Simulation summary

When Ti substituting for Ga (next to 4 Sb) in In2Ga2AsSb3 (P1) (1 in 8) is calculated with PBEsol (remark: doubtful: the moment doesn't fit the electron count, so bands are partly filled on this k-mesh), the net μ_spin per cell is 0.750 μB and the highest spin moment of any atom is 0.581 μB.

When BPSO3 (P1) is calculated with PBEsol, the volume is 12.8 Å^3/atom.

When a (10-10)-oriented surface of nickeline (NiAs) (P6_3/mmc) (9.4 Å thick film) is calculated with r2SCAN, the density of electronic states g(E) within roughly 0.2 eV on either side of the Fermi level is 0.685 states/eV per atom.

When TiSi2 (Fddd) is measured, the work function is 3.95 eV. When a (001)-oriented surface of C54-TiSi2 (10.6 Å thick film) is calculated with vdW-DF-C09, the E_vac − E_F is 3.60 eV.

When In2GaAlN4 (Pm) is calculated with HSE06, the theoretical bandgap energy is 2.07 eV.

When a (110)-oriented surface of NiFeB (Fmmm) (7.1 Å thick film) is calculated with PBEsol, the surface energy σ is 2.75 J m-2.

We ran RPBE+U on Ca2TiRuO6 (P4/mmm) and found that its density of electronic states g(E) within roughly 0.4 eV on either side of the Fermi level is 0.330 states/eV per atom.

When a (001)-oriented surface of RhRu (C2/m) (16.5 Å thick film) is calculated with r2SCAN+rVV10, the density of electronic states g(E) within roughly 0.2 eV on either side of the Fermi level is 1.216 states/eV per atom.

We ran PBEsol on neutral antisite antimony on the cadmium sublattice (4-fold site) in Cd2SrPSb (P3m1) (simulation box of 30 atoms) and found that its density of electronic states g(E) within roughly 0.4 eV on either side of the Fermi level is 0.139 states/eV per atom.

We ran vdW-DF-cx on Pt4O4SeS3 (P3m1) and found that its mixing energy relative to PtOSe and PtOS in the P3m1 structure is 1.329 meV per atom.

When the neutral carbon vacancy in Hf4CN3 (Cmmm) (simulation box of 32 atoms) is calculated with r2SCAN, the density of electronic states g(E) within roughly 0.4 eV on either side of the Fermi level is 0.271 states/eV per atom.

We ran PBEsol+D3 on a two-dimensional crystal of Sn3GeS2Se6 (remark: doubtful) and found that its E_vac − E_VBM is 5.77 eV.

We ran MACE-MPA-0 (machine-learned potential) on NbZrHf2Pb4O12 (I4/mmm) (remark: doubtful: the cell and its end members may not have kept one structure) and found that its mixing energy relative to Pb2HfNbO6 and Pb2HfZrO6 in the P4/mmm structure is -18.60 meV per atom.

We ran LDA on InGa5Se6 (Cm) (remark: doubtful: it includes the strain energy of another functional's geometry) and found that its ΔH_f is -0.52 eV atom⁻¹.

When NiPdSi2 (Pmn2_1) is calculated with PBE, the density of electronic states g(E) within roughly 0.2 eV on either side of the Fermi level is 0.266 states/eV per atom.

We ran LDA on a two-dimensional crystal of SnGeSe4 (P2/m) (1L nanosheet) and found that its E_vac − E_VBM is 5.89 eV.

We ran r2SCAN on the neutral antimony vacancy in a sheet of BiSbTe3 (simulation box of 20 atoms) (remark: doubtful) and found that its E_vac − E_F is 4.45 eV.

We ran PBE+D3(BJ) on a (100)-oriented surface of B2Te5 (I4/m) (16.0 Å thick film) and found that its EA is 4.32 eV.

When Pd2BaPAs (P4mm) is calculated with PBE, the volume is 21.9 Å^3/atom.

We ran r2SCAN on a (11-20)-oriented surface of GaInNAs (P3m1) (7.5 Å thick film) and found that its theoretical bandgap energy is 0.83 eV.

We ran r2SCAN on a two-dimensional crystal of Ga2TeSe and found that its E_vac − E_VBM is 5.77 eV.

We ran BLYP on a (100)-oriented surface of alpha-As2Te3 (C2/m) (20.9 Å thick film) (remark: doubtful: it includes the strain energy of another functional's geometry) and found that its surface energy σ is -0.03 J m-2.

Experiment gives TaNO (C2/m) a volume of 13.51 Å³/atom (diffraction). When gamma-TaNO is calculated with SevenNet-l3i5 (machine-learned potential), the volume is 13.8 Å^3/atom.

When a (010)-oriented surface of VHf2CN2 (Imm2) (4.4 Å thick film) is calculated with PBEsol (remark: not the ground state; doubtful), the mean nearest-neighbour (NN) spacing is 2.110 angstrom, the film thickness (nucleus to nucleus) is 2.467 angstrom and the shortest interatomic contact is 2.055 angstrom.

We ran PBE on a bismuth atom occupying a germanium lattice site (next to 2 S and 1 Se) in a sheet of Ge2SSe (1 out of 16) (remark: doubtful) and found that its E_vac − E_F is 3.41 eV.

We ran r2SCAN on Pb4Te2SSe (Pmmm) and found that its compression modulus is 47 GPa.

When a two-dimensional crystal of GaInSe2 (P-3m1) (2L) is calculated with LDA, the EA is 4.76 eV.

When MnAsPO6 (P312) is calculated with LDA+U, the highest spin moment of any atom is 4.620 μB.

When a (001)-oriented surface of KSbS2 (C2/c) (11.7 Å thick film) is calculated with r2SCAN, the E_vac − E_VBM is 4.87 eV.

We ran PBEsol on In4AsN3 (Pm-3m) and found that its theoretical bandgap energy is 0.00 eV.

When the (110) surface of rock-salt NbC (Fm-3m) (14.3 Å film) is calculated with PBE, the mean nearest-neighbour (NN) spacing is 2.188 angstrom, the film thickness (nucleus to nucleus) is 12.67 angstrom and the shortest interatomic contact is 2.086 angstrom.

Experimentally, Co2CuS4 (Fd-3m) has a band gap of 0 eV (a metal, no gap). We ran r2SCAN on spinel Co2CuS4 and found that its theoretical bandgap energy is 0.00 eV.